Calculated properties

* PbV2O6 in Pnma: hybrid DFT (HSE06) calculated smallest direct gap 3.257 eV [measured: band gap 2.6 eV]
* Ag5CuSn2 in Pmm2, -3% biaxial strain in the (010) plane, other dimensions held: DFT (PBE) (remark: doubtful) energy relative to the unstrained cell 21.58 meV/atom
* α-NaAlO2 in R-3m, +2.4% biaxial strain in the (0001) plane: PET-OMat-S (machine-learned potential) energy relative to the unstrained cell 12.93 meV/atom, mean in-plane stress, positive in tension 8.438 GPa
* trigonal Se, (0001) plane strained biaxially by -3.6%, remaining dimensions unchanged: r²SCAN+rVV10 (remark: without LO-TO splitting) highest zone-center phonon frequency 219 cm⁻¹ [measured: unstrained Se (chain-structured selenium, P3121): highest zone-centre phonon 236 cm⁻¹ (powder, Raman spectroscopy)]
* MnS2 in Fd-3m, FM: r²SCAN+rVV10 calculated band gap 0.00 eV [measured: MnS2 (Pa-3): band gap 2.0 eV (approximate value quoted from Zhou et al.)]
* MgNb2O6 in P-42_1m, +1.5% uniaxial deformation along [110]: MACE-MPA-0 (machine-learned potential) energy relative to the unstrained cell 2.378 meV/atom, uniaxial stress, positive in tension 4.152 GPa
* α-CsPbI3 in Pm-3m: DFT (PBE) (remark: doubtful: it includes the strain energy of another functional's geometry) formation energy -1.13 eV per atom [measured: CsPbI3 (Pnma): formation enthalpy -538.9 kJ/mol (solution calorimetry in DMSO)]
* Ag5Hg in P3m1: PET-OMAD-S (machine-learned potential) volume 17.4 Å³ per atom
* GeSi2O6 in C222, +2.4% biaxial strain in the (100) plane: DFT (PBEsol) volume 15.0 Å³ per atom
* C15 LaNi2 in Fd-3m, +0.5% (111) biaxial strain: DFT (PBE) volume 16.8 Å³ per atom [measured: unstrained LaNi2 (Fd-3m): volume 16.80 Å³/atom (diffraction)]
* BaCaRuO4 in I4mm: DFT (PBE) volume 14.2 Å³ per atom
* ZrSnO4 in Pnc2, constrained to the TiSnO4 lattice: DFT (r2SCAN) mean distance to the nearest neighbour 1.979 Å, mean distance from the Zr site to its 4 nearest neighbours 2.019 Å
* TlInSeTe in Ima2, -1% (010) biaxial strain: DFT (PBE) mean electron effective mass 0.43 electron masses
* Ni4AgCuBi2 in Pm: DFT (r2SCAN) (remark: doubtful: it includes the strain energy of another functional's geometry) formation energy 0.25 eV per atom
* WVGe2 in Pmm2: PET-OMAD-S (machine-learned potential) volume 14.8 Å³ per atom
* 2H-WSSe, [1-100], [11-20] shear strain component = +1.5%: GW (G0W0 from PBE) calculated smallest direct gap 2.188 eV [measured: WSSe (alloy, P63/mmc): optical gap 1.77 eV (1 layer, micro-photoluminescence peak)]
* Pb7S5Te2 in C2/m, -0.75% uniaxial deformation along [010]: DFT (PBEsol) longest distance from S to its first shell of neighbours 3.079 Å, mean transverse strain 0.243 %
* LaV5P3 in Cmcm: DFT (PBE) largest spin moment on one atom 0.000 μB
* Ge3Si3N8 in P-6, -3% biaxial strain in the (0001) plane: HSE06@PBE calculated band gap 4.85 eV
* ordered Al0.5Ga0.5Sb in P3m1: GW (G0W0 from PBE) calculated smallest direct gap 0.844 eV
* body-centered cubic Au: DFT (PBE) (remark: doubtful) density of states within about 0.2 eV of the Fermi level 0.294 states/eV per atom
* MnWO4 in Cmmm, FM: revPBE density of states within about 0.4 eV of the Fermi level 0.294 states/eV per atom, spin polarisation near the Fermi level 45.08 %, largest spin moment on one atom 4.011 μB [measured: MnWO4 (P2/c): ordered moment 4.6 μB (for Mn, at a low temperature, by neutron powder diffraction, on a polycrystal)]
* MgTi4O8 in R-3m: DFT (r2SCAN) lattice constant a 5.986 Å, lattice constant c 14.14 Å, density 3.903 g/cm³, mean distance to the nearest neighbour 2.002 Å, shortest distance from Mg to its first shell of neighbours 2.141 Å, longest distance from Mg to its first shell of neighbours 2.141 Å
* ordered W0.5Mo0.5Si2 in P2, +3% (001) biaxial strain: DFT (PBEsol) volume 13.8 Å³ per atom